{"compound": "TaSbO5", "space_group": "Amm2", "method": "LDA", "one-third of the trace of the high-frequency dielectric tensor": 4.732, "orientationally averaged refractive index in the long-wavelength limit": 2.175}
{"compound": "ZrO2", "space_group": "P42/nmc, tetragonal", "system": "+3% uniaxial strain parallel to [110]", "method": "PBE", "one-third of the trace of the high-frequency dielectric tensor": 5.544, "orientationally averaged refractive index in the long-wavelength limit": 2.355, "experiment": "ZrO2 (tetragonal, P42/nmc): refractive index 2.05 (film, visible region, approximate); unstrained ZrO2 (tetragonal, P42/nmc): electronic permittivity 4.9 (orientation average)"}
{"compound": "t-HfO2", "method": "LDA", "one-third of the trace of the high-frequency dielectric tensor": 5.016, "experiment": "HfO2 (phase not stated): electronic permittivity 4 (from refractive index squared)"}
{"compound": "ScInN2", "space_group": "P-3m1", "system": "+2.4% uniaxial strain along [0001]", "method": "PBE", "remark": "doubtful", "one-third of the trace of the high-frequency dielectric tensor": 10.56, "orientationally averaged refractive index in the long-wavelength limit": 3.250}
{"compound": "zinc-blende AlN", "system": "+1% uniaxial strain parallel to [001]", "method": "PBEsol", "one-third of the trace of the high-frequency dielectric tensor": 4.646, "orientationally averaged refractive index in the long-wavelength limit": 2.155, "birefringence (n_e − n_o)": -0.002, "experiment": "unstrained AlN (phase not stated): refractive index 2.2 (single crystal, approximate, nearly constant over 400-600 nm); unstrained AlN (zinc blende, F-43m): electronic permittivity 4.2"}
{"compound": "zinc-blende BN", "system": "(001) in-plane biaxial strain of +2%", "method": "LDA", "one-third of the trace of the high-frequency dielectric tensor": 4.580, "orientationally averaged refractive index in the long-wavelength limit": 2.140, "birefringence (n_e − n_o)": -0.030, "experiment": "unstrained BN (F-43m): electronic permittivity 4.5; unstrained BN (hexagonal layered (hBN), P63/mmc): size of the birefringence 0.9 (single crystal, at 250 nm, optically negative, imaging spectroscopic ellipsometry); unstrained BN (zincblende, F-43m): refractive index 2.117 (visible range)"}
{"compound": "ordered Al0.5Ga0.5As", "space_group": "P-4m2, tetragonal", "system": "(001) in-plane biaxial strain of +0.8%", "method": "PBEsol", "remark": "doubtful", "one-third of the trace of the high-frequency dielectric tensor": 11.86, "orientationally averaged refractive index in the long-wavelength limit": 3.443}
{"compound": "zinc-blende ZnSe", "system": "(001) in-plane biaxial strain of +2%", "method": "PBEsol", "remark": "doubtful", "one-third of the trace of the high-frequency dielectric tensor": 7.505, "orientationally averaged refractive index in the long-wavelength limit": 2.740, "experiment": "unstrained ZnSe (F-43m): electronic permittivity 5.9, refractive index 2.4 (infrared)"}
{"compound": "Rb2Ni3S4", "space_group": "Fmmm", "system": "-2.25% uniaxial strain along [010]", "method": "PBEsol", "remark": "doubtful", "one-third of the trace of the high-frequency dielectric tensor": 7.264, "orientationally averaged refractive index in the long-wavelength limit": 2.695}
{"compound": "LiHS", "space_group": "Ama2, orthorhombic", "system": "shear strain of +2.25% between the [001] and [010] directions", "method": "PW91", "one-third of the trace of the high-frequency dielectric tensor": 3.189, "orientationally averaged refractive index in the long-wavelength limit": 1.786}
{"compound": "TiCdTl2Te4", "space_group": "I-42m, tetragonal", "method": "PBE", "remark": "doubtful", "one-third of the trace of the high-frequency dielectric tensor": 11.98, "orientationally averaged refractive index in the long-wavelength limit": 3.461}
{"compound": "HfSe2", "space_group": "P21/c", "system": "-1% biaxial strain in the (100) plane", "method": "r2SCAN", "remark": "doubtful", "one-third of the trace of the high-frequency dielectric tensor": 11.63, "orientationally averaged refractive index in the long-wavelength limit": 3.411, "experiment": "unstrained HfSe2 (P-3m1): electronic permittivity 8.05 (in the basal plane, infrared reflectivity), refractive index 2.84"}
{"compound": "4H-SiC", "method": "AM05", "one-third of the trace of the high-frequency dielectric tensor": 7.186, "experiment": "electronic permittivity 6.78 (4-layer polytype, along c, fit to measured refractive indices)"}
{"compound": "B1 MgO", "system": "(111) in-plane biaxial strain of +1.6%", "method": "PBE", "one-third of the trace of the high-frequency dielectric tensor": 3.202, "orientationally averaged refractive index in the long-wavelength limit": 1.789, "birefringence (n_e − n_o)": -0.009, "experiment": "unstrained MgO (Fm-3m): refractive index 1.735 (at 589 nm); unstrained MgO (NaCl type, Fm-3m): electronic permittivity 2.95 (infrared reflectivity oscillator fit)"}
{"compound": "PdBr2", "space_group": "C2/c, monoclinic", "system": "shear strain of +3.6% between the [001] and [010] directions", "method": "PBE+D3(BJ)", "remark": "doubtful", "one-third of the trace of the high-frequency dielectric tensor": 7.064, "orientationally averaged refractive index in the long-wavelength limit": 2.658}
{"compound": "Al3PAsSb", "space_group": "Cm, monoclinic", "method": "PBEsol", "remark": "doubtful", "one-third of the trace of the high-frequency dielectric tensor": 10.19}